Simulation summary

| Compound | Space group | System | Method | Remark | Result | observed |
|---|---|---|---|---|---|---|
| hexagonal diamond (carbon) | - | - | LDA | - | Hill shear modulus 546.2 GPa; VRH Young's modulus 1179 GPa; energy difference ΔE with respect to the R3̄m phase 8.39 meV per atom; Voigt-Reuss-Hill Poisson ratio ν_VRH 0.079; hardness (Vickers, empirical estimate) 82.47 GPa | C (diamond, Fd-3m): shear modulus 534.3 GPa (Brillouin scattering), Young's modulus 1140 GPa (approximate), Poisson's ratio 0.069 (CVD diamond), Knoop hardness 7000 kgf/mm², or 68.65 GPa (natural) |
| In3AlAs4 | Pmm2 | on the lattice of In3AlP4 | PBE | - | CBM effective mass 0.05 m₀ | - |
| LiNbO3-type magnesium metastannate | - | -3% uniaxial strain along [0001], other dimensions held | PET-OMat-S (machine-learned potential) | without LO-TO splitting | highest optical phonon frequency at Γ 666 cm^-1 | - |
| cadmium chloride | R3̄m | - | PBE+D3(BJ) | without LO-TO splitting | highest optical phonon frequency at Γ 224 cm^-1 | - |
| alpha-tungsten monoboride | - | +1.6% biaxial strain in the (001) plane | MACE-MPA-0 (machine-learned potential) | - | average volume per atom 11 A^3/atom | unstrained WB (I41/amd): volume 10.27 Å³/atom (diffraction) |
| Cd₂ZnTe₃ | I4̄m2 | - | SevenNet-l3i5 (machine-learned potential) | - | Hill shear modulus 14.08 GPa; VRH Young's modulus 37.55 GPa; stiffness matrix element C11 60.64 GPa; stiffness matrix element C12 19.75 GPa; stiffness matrix element C13 32.24 GPa; stiffness matrix element C33 49.18 GPa | - |
| hexagonal La2O3 | P-3m1 | -2% biaxial strain in the (0001) plane | PBEsol | - | ε_s 24 | unstrained La2O3 (P-3m1): static permittivity 30 (approximate) |
| VNbC₂ | P6̄m2 | -1% biaxial strain in the (0001) plane | PET-OMat-S (machine-learned potential) | - | energy difference ΔE with respect to the unstrained lattice 1.980 meV per atom; direction-averaged in-plane stress σ_ip (positive for tension) -3.475 GPa | - |